Simulation summary

Measurements on PdSc (Pm-3m) find a = 3.283 Å (experimental lattice constant quoted from earlier work). Within r²SCAN, PdSc (#221) is found to have a cell parameter a of 3.294 Å.
Within r²SCAN, a Ga atom (neighbours O at 1.89, 1.93, 1.94 and 1.99 Å; H at 1.62 Å; nearest metal Ga at 2.78 Å; 1.62 Å from the defect) at an O vacancy holding one H (charge 0; as H on metal; the missing O was bonded to 3 Ga; nearest metals Ga at 1.8 Å, Ga at 2.0 Å, Ga at 2.2 Å, Ga at 3.2 Å and Ga at 3.3 Å) in amorphous-phase Ga2O3 (remark: not checked against measurements; a learned potential made the glass; this method's Ga and In couplings were 30 to 70% too small in two measured radicals; the isotropic part lacks core polarization; this form is never the stable one in HSE06) is found to have an isotropic hyperfine parameter for ⁶⁹Ga of 450 MHz, a ⁶⁹Ga hyperfine tensor eigenvalue closest to zero of 433 MHz, a ⁶⁹Ga hyperfine principal value (intermediate in magnitude) of 434 MHz and a ⁶⁹Ga hyperfine tensor eigenvalue of greatest magnitude of 483 MHz.
Within LAK on r2SCAN geometries, Ga-substituted ZnO (P63mc, Zn-site dopant fraction 2.78%, dopant concentration 1.2×10²¹ cm⁻³) (periodic array of neutral dopants, at the undoped r2SCAN lattice, no spin-orbit coupling) (remark: not checked against measurements) is found to have a band velocity renormalization v/v_undoped at the Fermi surface (corrected for Brillouin-zone folding) of 1, an unfolded spectral weight at the Fermi level of 98 %, a relative Ga weight in the band's Fermi-surface states of 2.2 % and a pre-doping band weight on the replaced atom at EF of 1.2 %.
Within rev-vdW-DF2//r2SCAN+rVV10, the reaction N-H* + WF6 → N-WF5* + HF at a full inhibitor layer of acetylacetone (enol) (bound by Hacac + NH2* → C5H7O2* + NH3; 3.4 per nm²), less one molecule per cell, on amorphous Si3N4 with 4.3 NH2 and 4.3 NH per nm² (1.16 nm² cell) (remark: not checked against measurements; from a constrained structure, not a true saddle; its edge-sharing tetrahedra may be unusually reactive; one patch of a glass that a learned potential made; the slab has a lower form) is found to have an apparent barrier (transition state vs. separated reactants) of 1.24 eV, an activation barrier from the adsorbed state of 1.61 eV and a ΔE‡ shift of the TS level by the inhibitor (inhibited − uninhibited, best site on each) of 1.56 eV.
Within r²SCAN, an O atom (bonded to 3 In and 1 Zn; 3.89 Å from the defect) at interstitial H (charge -1; as a hydroxyl; nearest metals In at 2.5 Å, Zn at 2.6 Å, In at 2.7 Å, In at 2.9 Å and In at 2.9 Å) in amorphous In-Zn oxide (In:Zn = 2:1) (remark: such values missed their lab check; a learned potential made the glass; it may ionize in a larger cell; metals trap two of the electrons, and in HSE06 such forms are almost never as stable as charge +1; includes a lasting rearrangement of the glass) is found to have a C_Q (e²qQ/h) of ¹⁷O of 3.36 MHz and an EFG asymmetry parameter η of 0.28.
Within r²SCAN, Ca-substituted polar orthorhombic Hf0.5Zr0.5O2 with Ca on 3.12% of cation sites and 1.56% of the O sites vacant to compensate it (clamped to the polar phase's (111) plane at +3% biaxial strain, in its own lowest orientation, one quasi-random Zr16Hf15CaO63 cell) (remark: not checked against measurements) is found to have a smallest pseudocubic lattice constant of 5.123 Å, an intermediate axis length of the pseudocubic unit cell of 5.141 Å and a longest pseudocubic lattice parameter of 5.336 Å.
Within RPBE//r2SCAN+rVV10, the reaction H2(g) → H* + H* (dissociative adsorption; H goes to the Ga adatom and H to the Ga rest atom) at an adatom and the nearest rest atom (bare Ga and bare Ga) on clean GaN(0001)-(2×2) surface with Ga adatoms (1.05 nm² cell) (remark: r2SCAN+rVV10 missed its lab check on barriers) is found to have an activation energy from the adsorbed state of 0.39 eV, an apparent activation energy (TS relative to the separated reactants) of 0.49 eV, a ΔE‡_rev of 1.29 eV and a ΔE‡_overall, largest rise from any state to a subsequent one of 0.49 eV.
the transition state for diffusion of N into the Al-terminated θ-CuAl2(001) surface (the most weakly bound atom of an adsorbed layer of 5.5 N atoms/nm² (4 per cell), with the others left on the surface, between its most stable site on the surface and that up to 2.15 Å deep) was studied in rev-vdW-DF2 (remark: the saddle leads to a state with a displaced host atom), where its wavenumber ν̃ of the lower of two localised N modes across the path in a static lattice equals 499 cm^-1 and its N local vibrational mode (LVM) frequency, higher of two normal to the migration path, host frozen equals 674 cm^-1.
an isolated Na⁰–Os⁰ atom pair (lowest electronic state found, head-on collision, by centre-of-mass energy) was studied in scalar-relativistic PBE0 (remark: not checked against measurements), where its r_min at 300 eV equals 0.751 Å, its r_min at 1000 eV equals 0.532 Å and its r_min at 3000 eV equals 0.3661 Å.
Within r2SCAN+rVV10, C2H6 adsorbed on the hydroxylated bixbyite Y2O3 (111) surface (3.1 bridging OH nm⁻²) (coverage 0.52 per nm², intact) is found to have a shortest H_ads–Y_surf bond distance of 2.72 Å, a maximum change in C–H bond length upon adsorption of 0.007 Å and a largest C-C bond length change upon adsorption of 0.000 Å.
A Br atom occupying an O lattice site in HZO (HfZrO4) (#2) (an ordered alloy, on the 2i site with 1 Hf + 2 Zr + 1 O neighbours at a mean 2.20 Å) was studied in DD-RSH-CAM (remark: a lower state may be missing; the carriers may be the host's own; a charge may not be stable; this method missed its lab check), where its trap level Et − Ev (−/0) equals 6.20 eV and its trap depth Ec − Et (−/0) equals 0.31 eV.
HfCl4 adsorbed on a full inhibitor layer of butanethiol (bound by BuSH + OH* → C4H9S* + H2O; 4.1 per nm²) on a-MoO3 surface (4.1 OH nm⁻²) representing the native oxide of molybdenum (1.46 nm² cell) was studied in HSE06-D3(BJ)//r2SCAN+rVV10 (remark: not checked against measurements; includes a rearrangement of the surface; one patch of a glass that a learned potential made), where its molecular E_ads, negative for exothermic adsorption equals -0.43 eV.
An ordered monolayer of the silanetriol C2H8O3Si (O-H* + R-Si(OH)3 → O-Si(OH)2R* + H2O, R = ethyl) on α-cristobalite SiO2(101) slab with a single-silanol surface coverage of 4.9 per nm² (4.9 molecules per nm², 2 per cell) was studied in optB88-vdW on rev-vdW-DF2 geometries (remark: this kind of calculation missed its lab check; such changes were mostly too negative; the silanes aren't cross-linked), where its vacuum level shift ΔE_vac on coating, excluding band bending equals -0.18 eV.
Cleavage through a sheet of interstitial H in the (111) plane of Al (Fm-3m) (29.04 H per nm² or 2 per primitive cell of the plane, neutral cell, cut between atomic planes 2.30 Å apart) was studied in RPBE on rescaled r2SCAN geometries (remark: not checked against measurements; the guests by themselves already part the crystal), where its rigid ΔW_sep per H atom (doped minus pure crystal) equals -0.08 eV, its maximum traction under rigid separation (estimated at the r2SCAN peak-traction opening) equals 9.06 GPa and its estimated change in peak cohesive stress (σ_max − σ_max,pure)/σ_max,pure at the r2SCAN peak-traction opening equals -16.2 %.
the aqueous conversion of [TeO2(OH)(H2O)]⁻ (seesaw, singlet) to [Te(OH)5]⁻ (square pyramidal, singlet) (balanced by liquid water) was studied in ωB97M-V/SMD//B3LYP-D4 with 12 explicit outer waters and a learned potential's vibrations (remark: not checked against measurements; unsure by about 10 kJ/mol), where its standard Gibbs free energy change at 25 °C equals 43.0 kJ/mol.
the Si adatom on Si-terminated W5Si3-type W5Si3(110) (ideal cut) was studied in PBEsol (remark: not checked against measurements; another, rearranged cut of this plane is lower), where its effective formation energy at 300 °C relative to the stoichiometric bulk crystal equals 1.04 eV.